Simulation summary

Q: What does GGA-PBEsol give for KCdSb (space group P4/nmm) (-2% biaxial strain in the (001) plane)?
A: The lattice parameter along the a axis is 4.681 Å, the unit-cell parameter c is 8.322 Å, the ρ is 4.978 g/cm^3, the mean nearest-neighbour distance is 3.116 Å, the minimum first-shell distance around Sb is 2.933 Å and the longest Sb bond length in the first coordination shell is 2.933 Å.
In experiments on unstrained KCdSb (tetragonal, P4/nmm), a = 4.778, c = 8.277 Å (powder XRD).

Q: What does GGA-PBEsol give for ordered ZnSe0.25S0.75 (space group P-43m)?
A: The lattice parameter along the a axis is 5.425 Å, the ρ is 4.543 g/cm^3 and the mean nearest-neighbour distance is 2.339 Å.

Task: estimate the GGA-PBEsol result for WTeMo2O12 (space group Cm) (-1% biaxial strain in the (001) plane).
Answer: lattice parameter along the a axis 10.59 Å, b 10.58 Å, unit-cell parameter c 3.889 Å, ρ 5.299 g/cm^3, mean nearest-neighbour distance 1.811 Å and minimum first-shell distance around W 1.780 Å

Q: What does GGA-PBEsol give for CaNi2O4 (space group I41/a) (+1.2% biaxial strain in the (001) plane)?
A: The lattice parameter along the a axis is 5.675 Å, the unit-cell parameter c is 9.391 Å, the ρ is 4.863 g/cm^3, the mean nearest-neighbour distance is 1.897 Å, the minimum first-shell distance around Ca is 2.437 Å and the longest Ca bond length in the first coordination shell is 2.437 Å.

Task: estimate the GGA-PBEsol result for ordered Sr0.5Ca0.5F2 (space group R-3m) (+3% biaxial strain in the (0001) plane).
Answer: lattice parameter along the a axis 4.080 Å, unit-cell parameter c 18.81 Å, ρ 3.743 g/cm^3, mean nearest-neighbour distance 2.376 Å, minimum first-shell distance around Ca 2.300 Å and longest Ca bond length in the first coordination shell 2.451 Å

Task: estimate the PBE+D3(BJ) result for TiMoS4 (space group P-6m2) (at 0.5 GPa).
Answer: lattice parameter along the a axis 3.213 Å, unit-cell parameter c 11.81 Å, ρ 4.279 g/cm^3, mean nearest-neighbour distance 2.407 Å and mean distance between the titanium site and the 6 closest atoms 2.402 Å

Task: estimate the r²SCAN result for LuNi2Si2 (space group I4/mmm) (-1% biaxial strain in the (001) plane).
Answer: lattice parameter along the a axis 3.851 Å, unit-cell parameter c 9.527 Å, ρ 8.193 g/cm^3, mean nearest-neighbour distance 2.408 Å, minimum first-shell distance around Si 2.268 Å and longest Si bond length in the first coordination shell 2.368 Å

Task: estimate the GGA-PBE result for RuV3O8 (space group Cmmm) (-1% uniaxial strain along [001]) (remark: doubtful).
Answer: lattice parameter along the a axis 6.545 Å, b 6.595 Å, unit-cell parameter c 5.587 Å, ρ 5.260 g/cm^3, mean nearest-neighbour distance 1.919 Å and minimum first-shell distance around O 1.908 Å